Calculated properties

Task: estimate the DFT-PBEsol result for Mg2Mn3AlSe8 (R-3m, #166) (+1% (11-20) biaxial strain).
Answer: volume 22.1 Å³ per atom

Q: What does DFT-PBEsol give for body-centered cubic potassium?
A: The volume is 70.8 Å³ per atom.
Experimentally, it has a volume of 75.62 Å³/atom (diffraction).

Q: What does CHGNet 0.3.0 (machine-learned potential) give for LiHfZr2 (Pmm2, #25) (external pressure of 4.5 GPa)?
A: The volume is 20.4 Å³ per atom.

Q: What does LAK give for In4Ga2P3Sb3 (Cm, #8)?
A: The volume is 29.5 Å³ per atom.

Q: What does DFT-PBE give for ScMn4Al8 (I4/mmm, #139)?
A: The volume is 14.2 Å³ per atom.
As measured, it has a volume of 14.99 Å³/atom (diffraction).

Q: What does DFT-PBEsol give for SrAs2O6 (P-31m, #162)?
A: The volume is 12.6 Å³ per atom.

Q: What does DFT-PBEsol give for Zr4AlN3 (P63/mmc, #194)?
A: The volume is 13.9 Å³ per atom.

Task: estimate the rVV10 result for PbCdS2 (P4/mmm, #123).
Answer: volume 24.5 Å³ per atom

Task: estimate the DFT (r2SCAN) result for CeZnCuO4 (I4mm, #107).
Answer: volume 12.0 Å³ per atom

Q: What does DFT-PBE give for In4PAs3 (Cmmm)?
A: The volume is 23.1 Å³ per atom.

Q: What does MACE-MPA-0 (machine-learned potential) give for CoNi7Al8 (Pmmm, #47) (-1% (001) biaxial strain)?
A: The volume is 11.9 Å³ per atom.

Q: What does DFT (LDA) give for 3R-indium monoselenide?
A: The volume is 27.8 Å³ per atom.

Q: What does DFT-PBEsol give for tantalum carbide (P63/mmc, #194)?
A: The volume is 12.9 Å³ per atom.
As measured, TaC (Fm-3m) has a volume of 11.04 Å³/atom (diffraction).

Task: estimate the rigid-ion Morse (force field) result for GeSi2O6 (C2, #5) (+1% (001) biaxial strain).
Answer: volume 14.0 Å³ per atom

Task: estimate the SevenNet-0+D3(BJ) (machine-learned potential) result for ordered InTe0.25Se0.25S0.5 (P3m1, #156).
Answer: volume 28.7 Å³ per atom

Task: estimate the PET-OMat-S (machine-learned potential) result for Li2MnFeO4 (I-4m2) (+1% uniaxial strain along [110]).
Answer: volume 9.3 Å³ per atom

Task: estimate the DFT-PBEsol result for ordered Cd0.5Zn0.5O (P3m1, #156) (uniaxial [0001] strain of +1.5%).
Answer: volume 14.0 Å³ per atom

Task: estimate the DFT-PBE result for ordered PbS0.6Se0.4 (Imm2, #44).
Answer: volume 28.3 Å³ per atom

Q: What does DFT-PBEsol give for Ag3Zn3CdSn (Pmm2, #25)?
A: The volume is 17.8 Å³ per atom.

Q: What does DFT-PBEsol give for BaCaVO4 (I4mm) (-3% biaxial strain in the (100) plane)?
A: The volume is 12.7 Å³ per atom.

Task: estimate the PBE+D3(BJ) result for zinc-blende BP (F-43m).
Answer: volume 11.7 Å³ per atom
When it is measured, the volume is 11.68 Å³/atom (diffraction).

Q: What does CHGNet 0.3.0 (machine-learned potential) give for violarite (FeNi2S4) (Fd-3m, #227) (+1.5% (111) biaxial strain)?
A: The volume is 14.9 Å³ per atom.
When unstrained FeNi2S4 (Fd-3m) is measured, the volume is 15.14 Å³/atom (diffraction).

Q: What does DFT (r2SCAN) give for cubic dititanium carbide (-1.5% (001) biaxial strain)?
A: The volume is 13.2 Å³ per atom.

Task: estimate the DFT-PBE result for Hf3TiCN3 (P4mm, #99) (-1% (110) biaxial strain).
Answer: volume 11.3 Å³ per atom

Q: What does PET-OMat-S (machine-learned potential) give for ordered Zn0.5Cd0.5Te (P-4m2, #115) (+1.2% (001) biaxial strain)?
A: The volume is 33.1 Å³ per atom.

Task: estimate the PBE+D3(BJ) result for MoVS3Te (P3m1, #156) (+1.2% (0001) biaxial strain).
Answer: volume 18.6 Å³ per atom

Q: What does DFT (r2SCAN) give for ordered InSe0.75S0.25 (Pm-3m, #221) (uniaxial [111] strain of -1.5%)?
A: The volume is 24.5 Å³ per atom.

Q: What does SevenNet-0 (machine-learned potential) give for La2YLuO6 (Pm, #6)?
A: The volume is 15.4 Å³ per atom.

Q: What does PW91 give for ordered CoNiGe0.5Si1.5 (Pm, #6)?
A: The volume is 12.5 Å³ per atom.

Q: What does SevenNet-l3i5+D3(BJ) (machine-learned potential) give for Ba2Ge (Pnma, #62) (uniaxial [100] strain of +1%)?
A: The volume is 38.8 Å³ per atom.
In experiments on unstrained Ba2Ge (Pnma), the volume is 38.42 Å³/atom (diffraction).

Q: What does DFT-PBE give for CsCu2Cl3 (Cmcm)?
A: The volume is 28.6 Å³ per atom.
In experiments on CsCu2Cl3 (Cmcm), the volume is 26.32 Å³/atom (diffraction).

Task: estimate the PET-MAD-S 1.6 (machine-learned potential) result for ordered Cd0.25Zn0.75Se (P3m1, #156).
Answer: volume 24.2 Å³ per atom